Calculated properties

K2AgNbS4 in No. 70 by r2SCAN, of the electrons alone, at long wavelengths -> optical birefringence 0.302, refractive index n 2.059
cryolite-type Na3ScF6 by r2SCAN+rVV10 -> atomic volume 13 Å3/atom; vs experiment: volume = 13.20 Å³/atom (diffraction)
BaPbO2 in No. 6 by DFT (r2SCAN) -> mass per unit volume 7.83 g/cc, E_coh 4.65 eV/atom
IrBr2F2 in Cmmm by rev-vdW-DF2 -> mass per unit volume 7.19 g/cc, signed distance to the hull of all other phases (positive above) -58 meV per atom, density of states at the Fermi level 0.54 per eV per atom
Rb3AuPb4H2 in No. 8 by r2SCAN+rVV10 -> mass per unit volume 6.50 g/cc, signed distance to the hull of all other phases (positive above) 21 meV per atom, E_coh 2.57 eV/atom
Th2GeN2Te2 in No. 166 by r2SCAN+rVV10 -> net magnetic moment μ 0.0 Bohr magnetons per atom
Ca5Pb3 in No. 193 by r2SCAN+rVV10 -> mass per unit volume 5.23 g/cc, signed distance to the hull of all other phases (positive above) 29 meV per atom, E_coh 3.22 eV/atom, density of states at the Fermi level 0.71 per eV per atom
Li2AuPSe4 in No. 82 by DFT (r2SCAN) -> mass per unit volume 4.91 g/cc, signed distance to the hull of all other phases (positive above) 105 meV per atom, E_coh 3.08 eV/atom
KTaTe2 in No. 11 by r2SCAN+rVV10 -> theoretical band gap 0.0 eV
Ba2BiScO6 in No. 225 by r2SCAN+rVV10 -> pressure dependence of the mean index of refraction d⟨n⟩/dP -2.75 10⁻³ per GPa, maximum stress-optic coefficient 3.36 per TPa, max. AOFM for longitudinal acoustic waves 1.43 10⁻¹⁵ s³/kg, max. Brillouin FOM (n⁷p²/ρv) 54.0 10⁻⁹ m² s/kg
CaLu2C6 in No. 139 by DFT (r2SCAN) -> atomic volume 13 Å3/atom
K2GaPb6 in No. 164 by DFT (PBEsol) -> logarithmic average phonon frequency ω_log 3.6 meV, clean-limit London penetration depth 83 nm, coherence length ξ of the defect-free superconductor 101 nm, relative width of the superconducting gap distribution on the Fermi surface 30 %, electron–phonon coupling constant times mean square phonon energy 41 meV²
Tl2S in No. 157 by r2SCAN+rVV10 -> atomic volume 29 Å3/atom; vs experiment: Tl2S (R3): volume = 28.91 Å³/atom (diffraction)
Lu2O2S in P-3m1, temperature: 300 by Boltzmann equation in r2SCAN -> orientationally averaged κ_lat at 300 K from r2SCAN 14.8 W/m·K
MgAs2O6 in No. 162 by r2SCAN+rVV10 -> ΔEf -1.8 eV/atom
NaAgSb in No. 129 by DFT (PBEsol) -> electrical resistivity of a square nanowire 8 nm wide at 300 K 33.5 uOhm cm
CaAc2HfS6 in P21/c, gap: HSE06, wavelength: 589, thickness: 500 by r2SCAN with spin-orbit coupling, by independent particles and with the shift to HSE06's gap -> spread in the absorption edge across light polarizations with SOC 0.20 eV, absorption coefficient at 589 nm with SOC 0.00 per μm, solar cell efficiency limit η_max at 500 nm absorber thickness including spin-orbit interaction 2.6 %, IPA optical dielectric constant including spin-orbit interaction 5.89, Abbe number with SOC 12.9
YVGe3 in P63/mmc by DFT (PBE) -> signed spin polarisation of the current (majority +, minority −) 0.0 %, ωp,max/ωp,min 1.15
LiSi2N3 in No. 36 by BEEF-vdW -> mass per unit volume 2.96 g/cc
BaB2C5 in No. 6 by DFT (r2SCAN) -> atomic volume 13 Å3/atom
Li6CuCo2O6F3 in No. 162 by harmonic phonons (r2SCAN+U, with PBEsol+U's Born charges) -> lowest q = 0 optical phonon wavenumber at the r2SCAN+U level (negative for an unstable mode) 144 cm⁻¹, highest Γ-point phonon frequency without LO-TO splitting (r2SCAN+U) 654 cm⁻¹, wavenumber of the softest cell-doubling mode from r²SCAN+U (negative when imaginary) 66 cm⁻¹, largest imaginary phonon frequency (r2SCAN+U, reported as negative, 0 if none) 0 cm⁻¹, highest r2SCAN+U phonon frequency 674 cm⁻¹, r²SCAN+U mean phonon frequency ⟨ω⟩ 384 cm⁻¹
Sr2GeP4 in I-42d by DFT (r2SCAN) -> atomic volume 25 Å3/atom
LaAgSi in No. 187 by DFT (PBEsol) -> coherence length ξ of the defect-free superconductor 367 nm, electron–phonon coupling constant times mean square phonon energy 122 meV², relative width of the superconducting gap distribution on the Fermi surface 93 %, clean-limit London penetration depth 82 nm, logarithmic average phonon frequency ω_log 12.0 meV
Al4SiTe4 in I-4 by DFT (PBE) -> mass per unit volume 3.96 g/cc, signed distance to the hull of all other phases (positive above) -5 meV per atom, E_coh 3.45 eV/atom
LiCa3NbN4 in No. 2, gap: HSE06, wavelength: 800, thickness: 500 by r2SCAN with independent particles and HSE06's gap, at long wavelengths -> index of refraction n(λ → ∞) at the independent-particle level 2.31, long-wavelength birefringence in the independent-particle approximation 0.120
MgMoO4 in No. 13 by r2SCAN+rVV10 -> ΔEf -2.5 eV/atom; vs experiment: MgMoO4 (C2/m): formation enthalpy = -329.9 kcal/mol (298 K)
SnSb2Te in No. 160 by DFT (r2SCAN) -> mass per unit volume 6.13 g/cc, signed distance to the hull of all other phases (positive above) 13 meV per atom, E_coh 2.77 eV/atom, density of states at the Fermi level 0.06 per eV per atom
KSnP in No. 156 by DFT (r2SCAN) -> high-frequency dielectric constant ε∞ (r2SCAN) 7.85
MgRh2P in Fm-3m by DFT (r2SCAN) -> mass per unit volume 8.08 g/cc, E_coh 4.44 eV/atom, density of states at the Fermi level 0.352 per eV per atom
LaZrN2 in No. 194 by DFT (PBEsol) -> minimum eigenvalue of the electron-phonon resistivity tensor ρe-ph at 300 K 15.29 uOhm cm, ρ_max/ρ_min over crystal directions 1.57, ρph(77 K) from Ziman's resistivity formula 1.60 uOhm cm, temperature coefficient of resistivity (TCR) due to electron-phonon scattering at 300 K 0.45 % per K, Drude scattering time τ at 300 K 11.6 fs, DFT-PBEsol intraband plasma frequency 4.58 eV
Zr3Re2In in No. 123 by DFT (r2SCAN) -> net magnetic moment μ 0.0 Bohr magnetons per atom
kesterite Cu2ZnSiSe4 by hybrid DFT (HSE06) -> atomic volume 22 Å3/atom